Computed values

Q: What does r2SCAN+rVV10 give for B2 InPd?
A: The cohesive energy per atom is 4.13 eV per atom.

Task: estimate the GGA-PBEsol result for monoclinic LaO₄P.
Answer: cell length a 6.466 Å, cell parameter along the b axis 7.065 Å, unit cell dimension c 8.243 Å and crystallographic angle β 126.23 °
Experimentally, it has a = 6.839, b = 7.075, c = 6.508 Å (monazite, P21/n setting, powder XRD, on the paper's own axes).

Q: What does HSE06+D3 give for Nd3Ga3Ge2O10S3 (P-62c) (remark: 4f levels left out)?
A: The calculated VBM–CBM gap is 4.70 eV.

Q: What does PBE+D3 give for cubic BaF₂?
A: The ε∞ is 2.36.
In the lab, BaF2 (Fm-3m) shows an electronic permittivity of 2.09.

Q: What does revTPSS give for B2 NiGa (Pm-3m)?
A: The cell length a is 2.868 Å.
In experiments on it, a = 2.879 Å (β, CsCl type).

Q: What does HSE06+D3 give for Ag4V2O7 (Pbca)?
A: The V/N is 13.4 Å³ per atom.

Q: What does BLYP give for hexagonal ILiO₃ (remark: of the electrons alone, at long wavelengths)?
A: The optical refractive index is 1.84 and the optical anisotropy Δn is 0.151.
In the lab, ILiO3 (P63) shows a refractive index of 1.86 (single crystal) and a size of the birefringence of 0.1406 (α, single crystal, at 1060 nm).

Task: estimate the r2SCANh result for wolframite InO₄Ta (P2/c).
Answer: stiffness matrix element C33 325 GPa, stiffness matrix element C44 82.3 GPa and stiffness matrix element C66 78.3 GPa

Q: What does GGA-PBEsol give for Na₂O₇Ti₃ (P2₁/m)?
A: The cell length a is 8.551 Å and the cell parameter along the b axis is 3.784 Å.

Q: What does optB88-vdW give for α-MnMoO₄?
A: The V/N is 14.1 Å³ per atom.
In the lab, MnMoO4 (C2/m) shows a volume of 14.23 Å³/atom (diffraction).

Task: estimate the rVV10 result for ZnSO₄·7H₂O (P2₁2₁2₁).
Answer: cell length a 6.710 Å, cell parameter along the b axis 11.877 Å and unit cell dimension c 12.001 Å

Q: What does r2SCAN+U give for Ni2SiO4 (Fd-3m)?
A: The formation energy is -2.05 eV per atom.
Measurements on it find a formation enthalpy of -1390 kJ/mol (powder, 298.15 K).

Task: estimate the revPBE+D3 result for yttrium gallium garnet (Ga₅O₁₂Y₃).
Answer: stiffness matrix element C33 260 GPa, stiffness matrix element C44 85.7 GPa and stiffness matrix element C66 85.7 GPa
In the lab, Ga5O12Y3 (Ia-3d) shows a C44 of 95.5 GPa (garnet).

Task: estimate the HSE06+D3 result for fluorite CdF₂.
Answer: top Γ-point phonon frequency ν_max with the long-range dipole-dipole (LO-TO) correction 393 cm-1 and long-wavelength LO phonon frequency ωLO 393 cm-1
In the lab, it shows a zone-centre LO phonon of 384 cm⁻¹ (fluorite, single crystal, 295 K).

Task: estimate the MS2 result for LaCuOS (P4/nmm).
Answer: V/N 16.6 Å³ per atom
In the lab, it shows a volume of 17.00 Å³/atom (diffraction).

Q: What does PBE0 give for CoGe₃La (I4mm)?
A: The formation energy is -0.51 eV per atom.